First-principles data

According to HSE06, the (100) surface of BaSrSi (Pnma) (12.6 Å film) has a calculated smallest valence-to-conduction band gap at the same k-point of 0.402 eV.
At the HSE06 level, the (010) surface of Ga2SSe2 (Cm) (9.4 Å film) shows a calculated smallest valence-to-conduction band gap at the same k-point of 2.889 eV.
At the HSE03+SOC level, the BaZnSe2 (101) surface (P42/m) (slab thickness = 12.8 Å) shows a calculated smallest valence-to-conduction band gap at the same k-point of 2.731 eV.
At the HISS level, the (11-20) surface of Zr2N2Te (P63/mmc) (5.5 Å film) shows a calculated smallest valence-to-conduction band gap at the same k-point of 1.690 eV.
According to LDA, the Cs3Bi2Cl9 (0001) surface (P321) (slab thickness = 9.4 Å) has a calculated smallest valence-to-conduction band gap at the same k-point of 3.121 eV. Experimentally, bulk Cs3Bi2Cl9 (Pnma) has a smallest direct gap of 4.42 eV (295 K, continuum onset).
At the HISS level, RbCuO2 (Cmcm) shows a calculated smallest valence-to-conduction band gap at the same k-point of 4.220 eV.
At the HISS level, a (010)-oriented film of MgCdHgS3 (~8 Å thick ({100} of the parent tetragonal lattice)) shows a calculated smallest valence-to-conduction band gap at the same k-point of 2.915 eV.
At the HSE06 level, the NaAlF4 (110) surface (Cmcm) (slab thickness = 10.6 Å) shows a calculated smallest valence-to-conduction band gap at the same k-point of 8.372 eV.
At the PBEsol level, the AcOBr (100) surface (P4/nmm) (slab thickness = 4.3 Å) shows a calculated smallest valence-to-conduction band gap at the same k-point of 4.268 eV.
At the PBEsol+SOC level, the CsBr (10-10) surface (P63/mmc) (slab thickness = 12.9 Å) shows a calculated smallest valence-to-conduction band gap at the same k-point of 3.730 eV. When bulk CsBr (Pm-3m) is measured, the band gap is 7.3 eV.
According to HISS, CuCdAlTe3 (Cm) has a calculated smallest valence-to-conduction band gap at the same k-point of 1.868 eV.
At the HSEsol level, a (010)-oriented film of Al2Si2O7 (~12 Å thick, indexed on the ordered crystal's axes, outermost Al replaced by Ga) shows a calculated smallest valence-to-conduction band gap at the same k-point of 5.919 eV.
According to HISS, the RbNaPb2As2 (11-20) surface (P3m1) (slab thickness = 8.5 Å) has a calculated smallest valence-to-conduction band gap at the same k-point of 0.805 eV.
According to HSE06, the Mg3BN3 (110) surface (P4/mmm) (slab thickness = 4.4 Å) has a calculated smallest valence-to-conduction band gap at the same k-point of 2.395 eV.
According to BEEF-vdW, the MgAgCl3 (110) surface (P21/m) (slab thickness = 13.1 Å) has a calculated smallest valence-to-conduction band gap at the same k-point of 2.940 eV.
According to sX-LDA, AgAs2 (P21/c) has a calculated smallest valence-to-conduction band gap at the same k-point of 1.007 eV.
At the r2SCAN+D3(BJ) level, the YNbN2O (010) surface (Pmc21) (slab thickness = 12.3 Å) shows a calculated smallest valence-to-conduction band gap at the same k-point of 2.542 eV.
According to HSE12, HgZn4S3Te2 (R3m) has a calculated smallest valence-to-conduction band gap at the same k-point of 1.242 eV.
At the HISS+SOC level, the LuMoO4Cl (010) surface (P-1) (slab thickness = 11.9 Å) shows a calculated smallest valence-to-conduction band gap at the same k-point of 4.680 eV.
At the HSEsol level, the MgCdSSe (100) surface (Pmn21) (slab thickness = 10.4 Å) shows a calculated smallest valence-to-conduction band gap at the same k-point of 3.090 eV.
At the HSE12s level, the CaNb2O6 (010) surface (C2/m) (slab thickness = 5.7 Å) shows a calculated smallest valence-to-conduction band gap at the same k-point of 5.298 eV.
According to r2SCAN, the LaTaN2O (110) surface (Pmc21) (slab thickness = 9.9 Å) has a calculated smallest valence-to-conduction band gap at the same k-point of 2.320 eV. Experiment gives bulk LaTaN2O (alloy, Imma) a band gap of 2.0 eV (optical measurement).
At the HSE06 level, the BaTiSe3 (11-20) surface (P3m1) (slab thickness = 6.8 Å) shows a calculated smallest valence-to-conduction band gap at the same k-point of 2.072 eV. When bulk BaTiSe3 (P31c) is measured, the band gap is 0.2 eV (lowest absorption edge in polarised infrared transmission).
At the MS-PBEl level, the InGa2Al3P6 (100) surface (C2) (slab thickness = 17.6 Å) shows a calculated smallest valence-to-conduction band gap at the same k-point of 1.473 eV.
According to r2SCAN, Pb5CdS6 (P-3m1) has a calculated smallest valence-to-conduction band gap at the same k-point of 0.852 eV.
At the HSE06 level, the In5N2AsSb2 (010) surface (Cm) (slab thickness = 6.0 Å) shows a calculated smallest valence-to-conduction band gap at the same k-point of 0.964 eV.
According to HSE06, the Cd2HgS3 (010) surface (Cmc21) (slab thickness = 7.2 Å) has a calculated smallest valence-to-conduction band gap at the same k-point of 2.279 eV.
According to HSE06, the Ca2TeCl2 (11-20) surface (P-3m1) (slab thickness = 9.0 Å) has a calculated smallest valence-to-conduction band gap at the same k-point of 3.389 eV.
According to HSEsol, the (100) surface of ScCuSSe (C2/m) (12.4 Å film) has a calculated smallest valence-to-conduction band gap at the same k-point of 1.670 eV.
According to HSE12, NaLi2LaP2 (P-3m1) has a calculated smallest valence-to-conduction band gap at the same k-point of 1.950 eV.
According to HSE06, VMnAl2 (F-43m) has a calculated smallest valence-to-conduction band gap at the same k-point of 0.683 eV and a reciprocal of the direction-averaged inverse hole effective mass of 0.449 m_0.
At the WC level, the YCuOSe (100) surface (P4/nmm) (slab thickness = 9.6 Å) shows a calculated smallest valence-to-conduction band gap at the same k-point of 0.785 eV. In experiments on bulk YCuOSe (P4/nmm), the optical gap is 2.58 eV (polycrystal, bulk).